[vdW-DF3-opt2] rocksalt KI (remark: without LO-TO splitting): highest-frequency Γ mode without LO–TO splitting = 109 cm^-1; vs experiment: KI (Fm-3m): highest zone-centre phonon 101 cm⁻¹ (film, far-infrared transmission)
[r2SCAN+D3] Na2Be4(B2O5)(BO3)2 (P1): calculated energy band gap = 5.7 eV
[PBE+D3] Cr2O3 (R-3c): local spin moment on Cr = 2.19 μ_B; vs experiment: ordered moment 2.76 μB (corundum, for Cr)
[r2SCAN+rVV10 with independent particles and HSE06's gap, where absorption reaches 1 per μm] bismoclite (BiOCl), on the r2SCAN+rVV10 structure (remark: by direct transitions alone, 0.63 eV above the indirect gap): calculated optical gap = 4.21 eV; vs experiment: band gap 3.22 eV
[revPBE+D3] hexagonal WC: ΔHf = -0.2 eV/atom; vs experiment: formation enthalpy -0.197 eV/atom (hexagonal, 298 K, error above 10%)
[PBE0] Al2W3O12 (Pbcn): calculated energy band gap = 7.0 eV
[PBE0] DyFeO3 orthoferrite: static dielectric constant = 26; vs experiment: static permittivity 24.2 (along b, 2 K, LCR meter at 27 kHz)
[PBE0] EuF3 (Pnma): total magnetic moment per atom = 1.5 Bohr magnetons per atom
[revPBE] spinel CuV2S4 (remark: in its own antiferromagnetic order): total magnetic moment per atom = 0.0 Bohr magnetons per atom
[vdW-DF-cx] ZrB12 (Fm-3m): V/N = 8 Å³/atom; vs experiment: volume 7.81 Å³/atom (140 K, diffraction)
[r2SCAN+D4] B20 RuGe (P213): cell parameter a = 4.840 Å; vs experiment: a = 4.846 Å (FeSi type, x-ray diffraction)
[optB88-vdW] benitoite-type BaTiSi3O9: calculated smallest direct band-gap energy Eg,dir = 3.23 eV